Simulation summary

Calculations on trigonal Hf3SnCGe3 [P3m1, no. 156] (keeping the SnPb3CGe3 lattice) with PET-OMAD-S (machine-learned potential) (remark: without LO-TO splitting) yield a top optical phonon of 604 cm-1.

With PBEsol, we obtain for orthorhombic MoTaN2 [Pmm2, no. 25] (remark: without LO-TO splitting) a top optical phonon of 620 cm-1.

With PBEsol, we obtain for cubic VGe [P213, no. 198] (remark: without LO-TO splitting) a top optical phonon of 338 cm-1.

Calculations on tetragonal CdAg2SiSe4 [I-42m, no. 121] with PBEsol (remark: without LO-TO splitting) yield a top optical phonon of 399 cm-1.

Calculations on monoclinic Pd3TeS3Se2 [Cm, no. 8] with rVV10 (remark: without LO-TO splitting) yield a top optical phonon of 255 cm-1.

Calculations on orthorhombic In6PSb5 [C222, no. 21] (under 0.5 GPa) with PBEsol (remark: without LO-TO splitting) yield a top optical phonon of 289 cm-1.

With PET-OMat-S (machine-learned potential), we obtain for rhombohedral Sc3LaO6 [R-3, no. 148] (remark: without LO-TO splitting) a top optical phonon of 599 cm-1.

With r²SCAN, we obtain for trigonal NbHf2C3 [P-3m1, no. 164] (uniaxial ε_[0001] = +1.6%, ε⊥ = 0) (remark: without LO-TO splitting) a top optical phonon of 635 cm-1.

With SevenNet-l3i5 (machine-learned potential), we obtain for LiRuF6 [R-3] (remark: without LO-TO splitting) a top optical phonon of 633 cm-1.

Calculations on tetragonal In2GeS [I-42d, no. 122] with r²SCAN (remark: without LO-TO splitting) yield a top optical phonon of 245 cm-1.

Calculations on Sc2Zn2AsSbO2 [P4mm] with PBEsol (remark: without LO-TO splitting) yield a top optical phonon of 500 cm-1.

With PET-OMat-S (machine-learned potential), we obtain for tetragonal B3N2P [I-4m2, no. 119] (uniaxial strain ε = +1.5% along [100]) (remark: without LO-TO splitting) a top optical phonon of 967 cm-1.

Calculations on AgTaCl6 [R-3] (+1.5% biaxial strain in the (0001) plane) with PBEsol (remark: without LO-TO splitting) yield a top optical phonon of 372 cm-1.

Calculations on orthorhombic BiIrS [Pca21, no. 29] with PET-OMAD-S (machine-learned potential) (remark: without LO-TO splitting) yield a top optical phonon of 345 cm-1. Experimentally, BiIrS (P213) has a highest zone-centre phonon of 328.8 cm⁻¹ (single crystal, 295 K, Raman).

With PET-OMat-S (machine-learned potential), we obtain for rhombohedral RbCsHCl [R3m, no. 160] (biaxial ε∥ = +1.6%, (0001) plane) (remark: without LO-TO splitting) a top optical phonon of 492 cm-1.

With PET-MAD-S 1.6 (machine-learned potential), we obtain for orthorhombic WTi2Ta3 [Cmmm, no. 65] (remark: without LO-TO splitting) a top optical phonon of 212 cm-1.

With SevenNet-0 (machine-learned potential), we obtain for orthorhombic W3Ta [Immm, no. 71] (remark: without LO-TO splitting) a top optical phonon of 163 cm-1.

Calculations on cubic magnesium silicide [Fm-3m, no. 225] with N12 (remark: without LO-TO splitting) yield a top optical phonon of 310 cm-1. When it is measured, the highest zone-centre phonon is 266.9 cm⁻¹ (300 K, infrared-active TO mode).

With PBEsol, we obtain for trigonal CaSrNI [P-3m1, no. 164] (biaxial ε∥ = -0.5%, (0001) plane) (remark: without LO-TO splitting) a top optical phonon of 443 cm-1.

With MACE-MPA-0 (machine-learned potential), we obtain for orthorhombic Cu2PtNiSr4P4 [Imm2, no. 44] (biaxial ε∥ = -2%, (001) plane) (remark: without LO-TO splitting) a top optical phonon of 294 cm-1.

With PBEsol, we obtain for tetragonal V4NbZr3Ge4 [I4mm, no. 107] (remark: without LO-TO splitting) a top optical phonon of 317 cm-1.

Calculations on orthorhombic Cd3HgTe4 [Amm2, no. 38] with r²SCAN (remark: without LO-TO splitting) yield a top optical phonon of 143 cm-1.

With PBEsol, we obtain for rhombohedral Zr2Mg3 [R-3m, no. 166] (biaxial ε∥ = +3%, (0001) plane) (remark: without LO-TO splitting) a top optical phonon of 243 cm-1.

With r2SCAN+D3(BJ), we obtain for Ti2Mo2S5Te3 [P3m1] (remark: without LO-TO splitting) a top optical phonon of 434 cm-1.

Calculations on rhombohedral InAsO2 [R-3m, no. 166] with HSE06 (remark: without LO-TO splitting) yield a top optical phonon of 579 cm-1.

With PBEsol, we obtain for SnS2 [Pna21] (remark: without LO-TO splitting) a top optical phonon of 360 cm-1. Experimentally, SnS2 (P-3m1) has a highest zone-centre phonon of 339 cm⁻¹ (single crystal, room-temperature far-infrared reflectivity).

Calculations on orthorhombic MoTi2Nb2Ta [Cmmm, no. 65] with MACE-MPA-0 (machine-learned potential) (remark: without LO-TO splitting) yield a top optical phonon of 177 cm-1.

Calculations on monoclinic InCu5 [C2/m, no. 12] (biaxial ε∥ = +1.5%, (001) plane) with r²SCAN (remark: without LO-TO splitting) yield a top optical phonon of 233 cm-1.

With PET-MAD-S 1.6 (machine-learned potential), we obtain for hexagonal Cu2SrSi [P63/mmc, no. 194] (remark: without LO-TO splitting) a top optical phonon of 337 cm-1.

Calculations on Ta2VSiC4 [P3m1] (on the lattice of Ta2NbSiC4) with MACE-MPA-0 (machine-learned potential) (remark: without LO-TO splitting) yield a top optical phonon of 582 cm-1.

With PET-OMat-S (machine-learned potential), we obtain for trigonal HfSc2N3 [P-3m1, no. 164] (remark: without LO-TO splitting) a top optical phonon of 546 cm-1.

With r²SCAN, we obtain for Ti2As [P4/nmm] (remark: without LO-TO splitting) a top optical phonon of 390 cm-1.